First-principles data

crystal, space group, system, theory, remark, result, expt.
S3Sb4Se3, #26, -, r2SCAN+rVV10, -, shear modulus 16 GPa; Young's modulus 42 GPa, -
NTaZr, #129, -, DFT (PBEsol), -, density 11.18 g/cm³; energy above competing phases 32 meV/atom; states at Fermi level 0.50 per eV per atom, -
Ga5Mn2, #127, -, r2SCAN meta-GGA, -, bulk modulus 85 GPa, -
YBi(BO3)2, R-3, -, r2SCAN meta-GGA, -, mass that the first step gives off as O2 2.3 %, -
CaMoO6Sr2, #14, -, HSE06 under pressure (with r2SCAN's cells and pressures), -, least direct HSE06 gap's slope with the logarithm of the volume -1.79 eV, -
perovskite O3TiY, #62, -, r2SCAN meta-GGA, -, volume 11.5 Å³ per atom, "volume 11.47 Å³/atom (127 K, diffraction)"
GeHfMn, #189, transition: Curie, r2SCAN disordered spins, -, mean-field Curie temperature from disordered spins 1547 K, -
CaMoO3, Pnma, -, r2SCAN+U, -, net magnetic moment 0.00 μB per atom, -
PTc3, #121, (110) facet, r2SCAN meta-GGA, -, work function 4.41 eV, -
O7Sr3Zr2, #63, -, QSGW, -, least direct gap by QSGW 7.15 eV, -
AgZn2AlTe4, I-42m, (001) surface, r2SCAN+rVV10, -, surface energy 0.48 J/m², -
Ba2OTe, #129, -, r2SCAN+rVV10, -, net magnetic moment 0.00 μB per atom, -
strontium orthovanadate, #166, -, r2SCAN+rVV10, -, volume 13.8 Å³ per atom, volume 14.10 Å³/atom (diffraction)
tricesium bismuthide, #225, (100) facet, r2SCAN meta-GGA, -, surface energy 0.23 J/m², -
O3-sodium chromium oxide, -, transition: Néel, HSE06 fit to orders, -, Curie-Weiss temperature by the fit to orders in HSE06 -152 K, Curie-Weiss temperature -290 K
B2RuV2, #127, -, r2SCAN meta-GGA, the magnetic order is undecided, net magnetic moment 0.14 μB per atom, -
CdHg3S4, #121, (001) facet, r2SCAN+rVV10, -, surface energy 0.32 J/m², -
Co3Li3O16Ti6, #4, -, r2SCAN meta-GGA, -, formation energy -2.72 eV per atom, -
LiSiBO4, I-4, -, derived from r2SCAN and from AFQMC on cohesion (with the RPA's size correction), -, cohesive energy per volume by AFQMC 0.657 eV/Å³, -
Se4SiZn2, #121, -, r2SCAN meta-GGA, -, formation energy -0.70 eV per atom, -
S3SeZn4, #160, -, GW (G0W0@HSE06), -, computed band gap 3.37 eV, -
chalcopyrite silver gallium ditelluride, -, -, r2SCAN+rVV10, -, bulk modulus 49 GPa, bulk modulus 35.7 GPa (chalcopyrite)
Co2Si2Y, #139, -, r2SCAN meta-GGA, -, density 6.05 g/cm³; energy above competing phases -96 meV/atom; cohesive energy 5.34 eV/atom; states at Fermi level 0.42 per eV per atom, -
B2 zirconium cobalt, #221, -, r2SCAN meta-GGA, -, formation energy -0.32 eV per atom, "formation enthalpy -71.6 kJ/mol (298 K, direct synthesis calorimetry)"